First-principles data

At the r2SCAN+rVV10 level, Cl4Na2Sn in Fmm2, #42 shows a bulk modulus of 19 GPa. At the DFT-r2SCAN level, IrO6Os2 in P42/mnm, #136 shows an E_form of -1.05 eV/atom. At the DFT-r2SCAN level, AgZn2AlSe4 in I-42m shows a cell volume per atom of 23.7 A^3/atom. At the HSE06 with spin-orbit coupling where it matters, at 300 K level, PdSSe in P212121, #19 (carriers: electrons) shows a m*_DOS,e (HSE06) of 1.09 m₀. At the DFT-r2SCAN level, Cs3F6Sb in P21, #4 shows a net spin moment of 0.00 μ_B/atom. At the DFT-r2SCAN level, Hf2WC3 in R-3m shows a cell volume per atom of 11.6 A^3/atom. According to DFT-r2SCAN, OV2 in P42/mnm, #136 has a shear modulus μ of 111 GPa and a Young's modulus of 274 GPa. At the r2SCAN+rVV10 level, C2H4B7N7 in Pm, #6 shows a bulk modulus of 118 GPa. According to r2SCAN+U, delafossite silver cobalt oxide in R-3m, #166 (temperature: 300) has a lattice thermal conductivity along the most conductive direction at 300 K (BTE, r2SCAN+U) of 97.71 W/mK, a directionally averaged isotopically pure lattice thermal conductivity κ_lat at 300 K from the Boltzmann transport equation with r²SCAN+U of 80.41 W/mK, a four-phonon contribution to the total scattering rate of heat-carrying phonons at 300 K (BTE, r2SCAN+U) of 9.9 %, a phonon mean free path at 50% cumulative lattice thermal conductivity at 300 K (BTE, r2SCAN+U) of 101.6 nm, a κ_L along a at 300 K (BTE, r2SCAN+U) of 97.71 W/mK and a b-axis lattice thermal conductivity κ_l at T = 300 K from Boltzmann transport theory at the r²SCAN+U level of 97.71 W/mK. At the DFT-r2SCAN level, RbAgIn2Te4 in C2/c shows a shear modulus μ of 9 GPa and a Young's modulus of 24 GPa. At the a fit to the RPA's screening (on r2SCAN's bands) level, GeSi4C5 in Imm2 shows a range-separation parameter of 1.44 Å⁻¹. According to r2SCAN+rVV10, Au3P6Si3Sn2 in I-43m, #217 has a ρ_calc of 6.68 g/cc, a ΔE vs. competing phases of -5 meV/atom and a cohesive energy of 4.04 eV/atom. At the r2SCAN+rVV10 level, Cd2Sb2O4IBr in Pm shows a net spin moment of 0.00 μ_B/atom. At the DFT-HSE06 level, As2Cu3LaMo6S6 in R-3, #148 shows a calculated E_g (direct) of 0.53 eV. According to DFT-r2SCAN, PtSnO4 in Cmmm has a ρ_calc of 9.09 g/cc, a ΔE vs. competing phases of 27 meV/atom and a cohesive energy of 4.60 eV/atom. At the r2SCAN+rVV10 level, YbTe in Fm-3m shows a cell volume per atom of 30.2 A^3/atom. In the lab, it shows a volume of 32.25 Å³/atom (diffraction).